Calculated properties

| Formula | Space group | experiment | Theory | Average volume per atom [Å³/atom] |
|---|---|---|---|---|
| sinoite (disilicon dinitride oxide) | - | volume = 11.76 Å³/atom (diffraction) | LDA | 11.7 |
| ZnCl2 | R-3m | ZnCl2 (P21/c): volume = 25.33 Å³/atom (diffraction) | RPBE+D3+U | 21.3 |